Simulation summary

GGA-PBEsol gives KRbZrCl4Br2 (I-4, no. 82) (remark: doubtful) an electron effective mass of 1.97 m_0. HSE predicts that a cadmium dopant on an aluminum site (6-fold site) in Y3Ag2Al7 (C2/m, no. 12) (1 in every 21 substituted) (remark: doubtful: it includes the strain energy of another functional's geometry) has a substitutional energy of 0.68 eV. r²SCAN gives CsRbRuCl4Br2 (I-4m2) a volume of 30.5 A^3/atom. GGA-PBEsol predicts that a cobalt dopant on a manganese site in Nb6MnAl (Pm-3, no. 200) (1 in every 4 substituted) has a substitutional energy of -0.17 eV. HSE gives Cs2NaFeH6(11-20) surface (P-3m1, no. 164) (film thickness 12.3 Å) (remark: doubtful: it includes the strain energy of another functional's geometry) a γ_surf of -0.28 J/m2. PBEsol+D3(BJ) gives neutral antisite aluminum on the gallium sublattice (site 1 of 2) in Ga3AlN4 (I-42m, no. 121) (32-atom host supercell, chemical potentials taken from the elemental phases) (remark: doubtful: it includes the strain energy of another functional's geometry) an E_f of -1.82 eV. HSE gives AgInGeO4 (I-4, no. 82) a calculated lowest direct bandgap of 2.517 eV. HSE predicts that Zr2AuAl2 (P4/mbm, no. 127) has a calculated band gap of 0.00 eV. r2SCAN+rVV10 gives a neutral vacant barium site (site 2 of 2) in Ba3Ti2PbO9 (Amm2, no. 38) (30-atom host supercell, chemical potentials taken from the elemental phases) an E_f of 10.51 eV. r2SCAN+SOC gives the (010) surface of Y6BiSe5 (C2/m) (18.4 Å film) a vacuum work function of 2.71 eV. SevenNet-l3i5+D3(BJ) (machine-learned potential) predicts that BaSrPt (F-43m) has a ΔHf of -0.60 eV/atom. PET-OMat-S (machine-learned potential) predicts that neutral antisite platinum on the rhodium sublattice in Mo2RhPt (P4/mmm, no. 123) (32-atom host supercell, chemical potentials taken from the elemental phases) has an E_f of -0.07 eV. HSE gives SrCa3O12 (C2, no. 5) a calculated band gap of 4.78 eV. HSE gives Li2NbO3(010) surface (C2/m, no. 12) (film thickness 4.4 Å) a mean NN distance of 1.920 Å, a film thickness (nucleus to nucleus) of 3.203 Å and a shortest interatomic distance d_min of 1.855 Å. MGGAC gives BaPtTe(11-20) surface (P63/mmc, no. 194) (film thickness 6.9 Å) an ionisation energy of 3.67 eV. GGA-PBEsol gives Mo3N2 (R-3c) a stiffness matrix element C33 of 532.3 GPa, a stiffness matrix element C44 of 151.0 GPa, a Poisson's ratio from the Hill-averaged bulk and shear moduli of 0.298, a longitudinal acoustic velocity (polycrystalline average) of 7.650 km/s, a speed of sound (shear waves, polycrystal) of 4.105 km/s and a Debye temperature (elastic) of 611.4 K. BEEF-vdW gives a lead dopant on a silver site (site 2 of 3) in Ag2Cu (P-3m1, no. 164) (1 in every 24 substituted) a density of states within about 0.4 eV of the Fermi energy of 0.283 states/eV per atom. GGA-PBEsol gives ZrCo4P2(001) surface (P42/mnm, no. 136) (film thickness 7.0 Å) a mean NN distance of 2.266 Å, a film thickness (nucleus to nucleus) of 5.449 Å and a shortest interatomic distance d_min of 2.185 Å. PBEsol+DMFT predicts that TiTaPt2Al4 (Pmm2, no. 25) has a maximum dynamically screened moment of a d shell in the paramagnetic state of 0.167 μB, a max. instantaneous d moment of 1.659 μB and a quasiparticle mass renormalisation of 1.054. GGA-PBEsol gives InAl2GaAs2Sb2 (Cm, no. 8) a reciprocal of the direction-averaged inverse hole effective mass of 0.131 m_0, a GH of 29.72 GPa, a Hill Young's modulus EH of 75.97 GPa, a highest phonon frequency at q = 0 for the cell used in the calculation of 327.5 cm⁻¹, a mixing enthalpy with respect to Cm InAl3As2Sb2 and Cm InGa3As2Sb2 of -7.593 meV/atom and a Poisson's ratio from the Hill-averaged bulk and shear moduli of 0.278. r²SCAN predicts that a silver dopant on a magnesium site in SrCa2MgAu4 (R-3m, no. 166) (1 in every 4 substituted) has a unit-cell parameter a of 5.005 Å, a c-axis length of 26.42 Å, an average bond length at the dopant site (8 nearest neighbors) of 3.156 Å and a change in cell volume per atom of 0.646 %. GGA-PBEsol gives PdNi2Si4 (R-3m, no. 166) (remark: doubtful) a density of states within about 0.4 eV of the Fermi energy of 0.268 states/eV per atom. HSE gives MnSn(10-11) surface (P6/mmm, no. 191) (film thickness 4.2 Å) a vacuum work function of 4.07 eV. GGA-PBEsol gives molybdenum borocarbide (Cmcm, no. 63) a ΔHf of -0.35 eV/atom. r2SCAN+rVV10 predicts that a neutral vacant nitrogen site (site 1 of 5) in Sc3In3Ga2N8 (C2/m, no. 12) (48-atom host supercell, chemical potentials taken from the elemental phases) (remark: doubtful: it includes the strain energy of another functional's geometry) has an E_f of 2.93 eV. TM predicts that Na2SrO2(11-20) surface (P-3m1, no. 164) (film thickness 11.2 Å) has an EA of 1.87 eV. r2SCAN+rVV10+SOC gives Ag substituting for Pt in Hf2PtNiSi2 (R3m) (1 in 4) a substitutional energy of 3.61 eV. mBEEF predicts that a neutral S vacancy (site 1 of 3) in Ag3TeS3 (P21/m) (28-atom cell, from the pure elements) (remark: doubtful: it includes the strain energy of another functional's geometry) has an E_f of 0.17 eV. Experimentally, BaIrIn2 (Cmcm) has a volume of 25.71 Å³/atom (diffraction). r²SCAN gives BaIrIn2 (R3m) a volume of 28.5 A^3/atom. PET-OMat-S (machine-learned potential) predicts that CaAu2SiGe (Fmm2, no. 42) has a mixing enthalpy with respect to I4/mmm CaAu2Ge2 and I4/mmm CaAu2Si2 of -1.876 meV/atom. vdW-DF3-opt2 gives a neutral boron interstitial in CsCl-type CaPd (Pm-3m, no. 221) (32-atom cell, Ca-rich growth conditions) (remark: doubtful: it includes the strain energy of another functional's geometry) an E_f of 1.50 eV. GGA-PBEsol predicts that RuZn2Si(10-10) surface (P63/mmc, no. 194) (film thickness 10.3 Å) (remark: doubtful) has a density of states within about 0.2 eV of the Fermi energy of 0.435 states/eV per atom.